tetragonal CuSn2Zn3O6 in P4mm was studied in DFT-LDA, where its N(E) within ~0.4 eV of E_F equals 0.321 states/eV per atom.
Within r²SCAN, Re4CrSi3 in I4/mcm is found to have a N(E) within ~0.4 eV of E_F of 0.746 states/eV per atom.
TaNbAl6 in Amm2 was studied in vdW-DF3-opt2, where its N(E) within ~0.4 eV of E_F equals 0.170 states/eV per atom.
Nb6C5N in P-31m (-0.5% biaxial strain in the (0001) plane) was studied in r²SCAN, where its N(E) within ~0.4 eV of E_F equals 0.408 states/eV per atom, its energy relative to the unstrained structure equals 1.334 meV per atom and its average in-plane stress (σ_xx + σ_yy)/2 (tensile > 0) equals -3.284 GPa.
Within HSE12s, cubic W4NiGaS8 in F-43m (remark: doubtful: the average over energy may be far from the value at the Fermi level itself, and can even change the other way) is found to have a N(E) within ~0.4 eV of E_F of 0.390 states/eV per atom.
trigonal Ta2Mo2S7Te in P3m1 (+0.5% uniaxial strain along [1-100]) was studied in HSE06+D3(BJ), where its N(E) within ~0.4 eV of E_F equals 0.281 states/eV per atom.
rhombohedral Mo3AsP2 in R32 (R32 order with 58% unlike pairs) was studied in GGA-PBEsol, where its N(E) within ~0.4 eV of E_F equals 0.423 states/eV per atom and its E − E(R32 order, 67% unlike pairs) equals -13.54 meV per atom.
Within r²SCAN, triclinic Ta4Nb7 in P-1 (at 6 GPa) is found to have a N(E) within ~0.4 eV of E_F of 1.323 states/eV per atom.
TiFe2In in P4/mmm (spins up-down-up-down) was studied in GGA-PBEsol, where its N(E) within ~0.4 eV of E_F equals 1.113 states/eV per atom, its max. atomic spin moment m_s equals 0.535 μ_B and its relative energy ΔE (FM start = 0) equals 7.993 meV per Fe atom.
rhombohedral VMnCo4Ga2 in R-3m (+3% biaxial strain in the (0001) plane) was studied in GGA-PBEsol, where its N(E) within ~0.4 eV of E_F equals 0.703 states/eV per atom, its spin polarisation of the electronic states near the Fermi level equals 32.78 %, its max. atomic spin moment m_s equals 2.989 μ_B, its energy relative to the unstrained structure equals 25.42 meV per atom and its average in-plane stress (σ_xx + σ_yy)/2 (tensile > 0) equals 11.37 GPa.
YNbN2 in P3m1 (P3m1 order with 25% unlike pairs) was studied in r²SCAN, where its N(E) within ~0.4 eV of E_F equals 0.192 states/eV per atom and its relative energy vs. P63/mmc ordering equals 153.8 meV per atom.
Within r²SCAN, monoclinic Ir2Tl5 in C2/c is found to have a N(E) within ~0.4 eV of E_F of 0.487 states/eV per atom, a polycrystalline shear modulus in the Voigt-Reuss-Hill approximation of 20.22 GPa, a modulus of elasticity (Hill average) of 54.59 GPa, a ν_H of 0.350, a polycrystalline longitudinal sound velocity of 2.496 km s⁻¹ and a transverse wave speed c_T in a polycrystalline solid of 1.199 km s⁻¹.
trigonal TaSn3Se8 in P3m1 was studied in rev-vdW-DF2 (remark: doubtful: the average over energy may be far from the value at the Fermi level itself, and can even change the other way), where its N(E) within ~0.4 eV of E_F equals 0.248 states/eV per atom.
orthorhombic Ta2PdPtGe2 in Pmc21 was studied in rev-vdW-DF2, where its N(E) within ~0.4 eV of E_F equals 0.536 states/eV per atom.
Within HLE17, orthorhombic TaWV2Se8 in Imm2 (no spin) is found to have a N(E) within ~0.4 eV of E_F of 0.676 states/eV per atom.
Within r²SCAN, monoclinic Sc4Mn2Fe2Si3Ge in Pm (-3% biaxial strain in the (010) plane) is found to have a N(E) within ~0.4 eV of E_F of 0.685 states/eV per atom, a spin polarisation of the electronic states near the Fermi level of -13.99 %, a max. atomic spin moment m_s of 3.412 μ_B, an energy relative to the unstrained structure of 16.49 meV per atom and an average in-plane stress (σ_xx + σ_yy)/2 (tensile > 0) of -5.784 GPa.
Within TASK, triclinic C8H6N2O2Te4 in P-1 (at 4 GPa) is found to have a N(E) within ~0.4 eV of E_F of 0.039 states/eV per atom.
monoclinic BiInSb2Te6 in C2 (C2 order with 54% unlike pairs) was studied in GGA-PBEsol, where its N(E) within ~0.4 eV of E_F equals 0.450 states/eV per atom and its E − E(Imm2 order, 67% unlike pairs) equals -1.290 meV per atom.
Within r²SCAN, orthorhombic Au6Mn5 in Immm (at 8 GPa) is found to have a N(E) within ~0.4 eV of E_F of 0.401 states/eV per atom, a spin polarisation of the electronic states near the Fermi level of 2.11 % and a max. atomic spin moment m_s of 4.019 μ_B.
Mo4CrSi3 in I4/mcm (+1% biaxial strain in the (100) plane, other dimensions held) was studied in r²SCAN, where its N(E) within ~0.4 eV of E_F equals 0.677 states/eV per atom, its energy relative to the unstrained structure equals 4.770 meV per atom and its average in-plane stress (σ_xx + σ_yy)/2 (tensile > 0) equals 5.639 GPa.
cubic silicon diphosphide was studied in PBEsol+SOC, where its N(E) within ~0.4 eV of E_F equals 0.131 states/eV per atom.
tetragonal Sc7BiO4S8 in I4mm was studied in r²SCAN (remark: doubtful: the average over energy may be far from the value at the Fermi level itself, and can even change the other way), where its N(E) within ~0.4 eV of E_F equals 0.112 states/eV per atom.
tetragonal WRhPtPd in P4mm was studied in HSE, where its N(E) within ~0.4 eV of E_F equals 0.568 states/eV per atom.
monoclinic TaMoRu2Ni2Si6 in Cm (+3% uniaxial strain along [001]) was studied in GGA-PBEsol, where its N(E) within ~0.4 eV of E_F equals 0.397 states/eV per atom, its energy relative to the unstrained structure equals 3.527 meV per atom and its uniaxial stress (tension positive) equals 2.775 GPa.
orthorhombic AgInS in Ima2 (on the lattice of AgAuS) was studied in r²SCAN+D3(BJ), where its N(E) within ~0.4 eV of E_F equals 0.325 states/eV per atom.
Within r²SCAN, monoclinic RuWMoO8 in Cm (-1.5% biaxial strain in the (100) plane) is found to have a N(E) within ~0.4 eV of E_F of 0.204 states/eV per atom.
In experiments on FePd (P4/mmm), the ordered moment is 3.01 μB (for Fe, extrapolated from room temperature to 0 K, by neutron diffraction). Within DFT-LDA, L10 FePd in P4/mmm (spins 120° spiral) is found to have a N(E) within ~0.4 eV of E_F of 1.545 states/eV per atom, a max. atomic spin moment m_s of 2.530 μ_B and a relative energy ΔE (FM start = 0) of 183.8 meV per Fe atom.
NbVZr2Ti4As4 in Amm2 was studied in HSE, where its N(E) within ~0.4 eV of E_F equals 0.416 states/eV per atom, its spin polarisation of the electronic states near the Fermi level equals 8.23 % and its max. atomic spin moment m_s equals 2.279 μ_B.
monoclinic Sb2As2Te3 in Pm (at 3 GPa) was studied in r²SCAN+rVV10 (remark: doubtful: the k-mesh, or the interpolation on it, may be too coarse), where its N(E) within ~0.4 eV of E_F equals 0.172 states/eV per atom.
tetragonal Ti8Co3Ag in P4/mmm was studied in GGA-PBEsol, where its N(E) within ~0.4 eV of E_F equals 0.882 states/eV per atom, its spin polarisation of the electronic states near the Fermi level equals 0.57 % and its max. atomic spin moment m_s equals 0.361 μ_B.
Ru6CuRhAl16 in C2/m (+3% biaxial strain in the (001) plane) was studied in r²SCAN, where its N(E) within ~0.4 eV of E_F equals 0.255 states/eV per atom and its average in-plane stress (σ_xx + σ_yy)/2 (tensile > 0) equals 7.329 GPa.
monoclinic Fe2CoMn3 in P2/m (-0.5% biaxial strain in the (010) plane) was studied in r²SCAN (remark: doubtful), where its N(E) within ~0.4 eV of E_F equals 1.090 states/eV per atom and its max. atomic spin moment m_s equals 2.555 μ_B.